Calculated properties

Calculations on SnPbS$_{2}$ in Pm with r2SCAN+rVV10 (remark: doubtful: the cells may differ in a second way, such as a distortion that only some of them made, so their differences needn't come from the stated change; without LO-TO splitting) yield a maximum zone-center phonon frequency (no LO-TO splitting) of 256 cm-1.
With PET-OMAD-S (machine-learned potential), we obtain for cristobalite-type boron orthophosphate in I$\bar{4}$ (remark: without LO-TO splitting) a maximum zone-center phonon frequency (no LO-TO splitting) of 1089 cm-1.
With PBEsol, we obtain for beta-silver aluminium oxide (+1.5% uniaxial strain along [001]) (remark: without LO-TO splitting) a maximum zone-center phonon frequency (no LO-TO splitting) of 834 cm-1. In the lab, unstrained AgAlO2 (3-layer polytype, R-3m) shows a highest zone-centre phonon of 711 cm⁻¹ (powder, Raman).
With MACE-MPA-0+D3(BJ) (machine-learned potential), we obtain for Na$_{2}$PtS$_{2}$ in Immm (remark: without LO-TO splitting) a maximum zone-center phonon frequency (no LO-TO splitting) of 335 cm-1.
With r²SCAN, we obtain for Mg$_{6}$S$_{5}$Te in Cm (remark: without LO-TO splitting) a maximum zone-center phonon frequency (no LO-TO splitting) of 382 cm-1.
Calculations on Mg2Pd3Sb in P-3m1 with PBEsol (remark: without LO-TO splitting) yield a maximum zone-center phonon frequency (no LO-TO splitting) of 265 cm-1.
Calculations on β-elemental tin (-2% biaxial strain in the (110) plane) with HSE06 (remark: without LO-TO splitting) yield a maximum zone-center phonon frequency (no LO-TO splitting) of 132 cm-1. In the lab, unstrained Sn (β-Sn, I41/amd) shows a highest zone-centre phonon of 132.5 cm⁻¹ (Γ5 mode, neutron scattering).
Calculations on NiAgIn$_{4}$ in P4/mmm with SevenNet-0 (machine-learned potential) (remark: without LO-TO splitting) yield a maximum zone-center phonon frequency (no LO-TO splitting) of 168 cm-1.
With PBEsol, we obtain for strontium yttrate in Fd$\bar{3}$m (remark: without LO-TO splitting) a maximum zone-center phonon frequency (no LO-TO splitting) of 554 cm-1.
With HSE06, we obtain for K$_{2}$TiRuO$_{6}$ in Fm$\bar{3}$m (remark: without LO-TO splitting) a maximum zone-center phonon frequency (no LO-TO splitting) of 831 cm-1.
With MACE-MPA-0 (machine-learned potential), we obtain for RhCu$_{2}$Mg$_{3}$ in P4/mmm (remark: without LO-TO splitting) a maximum zone-center phonon frequency (no LO-TO splitting) of 276 cm-1.
Calculations on MgCdCu in P4/nmm with PBEsol (remark: without LO-TO splitting) yield a maximum zone-center phonon frequency (no LO-TO splitting) of 257 cm-1.
Calculations on CaZn$_{3}$SeTe$_{3}$ in R3m (at 2 GPa) with PBEsol (remark: without LO-TO splitting) yield a maximum zone-center phonon frequency (no LO-TO splitting) of 245 cm-1.
Calculations on CsRbLi$_{2}$ZrSe$_{4}$ in P2 with r²SCAN (remark: without LO-TO splitting) yield a maximum zone-center phonon frequency (no LO-TO splitting) of 403 cm-1.
Calculations on Pt$_{2}$NiRu$_{5}$ in I4/mmm with r²SCAN (remark: without LO-TO splitting) yield a maximum zone-center phonon frequency (no LO-TO splitting) of 216 cm-1.
With SevenNet-0 (machine-learned potential), we obtain for YZn$_{2}$ in P$\bar{6}$2m (remark: without LO-TO splitting) a maximum zone-center phonon frequency (no LO-TO splitting) of 171 cm-1.
Calculations on La$_{2}$Pd$_{3}$NiAl$_{2}$ in P3m1 with PET-OMat-S (machine-learned potential) (remark: without LO-TO splitting) yield a maximum zone-center phonon frequency (no LO-TO splitting) of 281 cm-1.
With BLYP, we obtain for BaSrCa$_{2}$Bi$_{2}$O in I4mm (remark: without LO-TO splitting) a maximum zone-center phonon frequency (no LO-TO splitting) of 290 cm-1.
Calculations on L12 TaRh3 in Pm-3m (+1.2% uniaxial strain along [001]) with r²SCAN (remark: without LO-TO splitting) yield a maximum zone-center phonon frequency (no LO-TO splitting) of 227 cm-1.
Calculations on rocksalt baria in Fm$\bar{3}$m (+1% biaxial strain in the (001) plane, other dimensions held) with r²SCAN (remark: doubtful: two programs disagree under PBEsol; without LO-TO splitting) yield a maximum zone-center phonon frequency (no LO-TO splitting) of 111 cm-1. In the lab, unstrained BaO (Fm-3m) shows a highest zone-centre phonon of 146 cm⁻¹ (infrared TO mode).
With BLYP+D3(BJ), we obtain for NaGaAs in C2/m (at 6 GPa) (remark: without LO-TO splitting) a maximum zone-center phonon frequency (no LO-TO splitting) of 296 cm-1.
With optPBE-vdW, we obtain for CsRbAu2O4 in Amm2 (remark: without LO-TO splitting) a maximum zone-center phonon frequency (no LO-TO splitting) of 561 cm-1.
With PBEsol, we obtain for AgCuZnAl in P4mm (remark: without LO-TO splitting) a maximum zone-center phonon frequency (no LO-TO splitting) of 276 cm-1.
Calculations on Li5NBr2 in Immm (+2.25% shear strain between [010] and [100]) with r²SCAN (remark: without LO-TO splitting) yield a maximum zone-center phonon frequency (no LO-TO splitting) of 654 cm-1.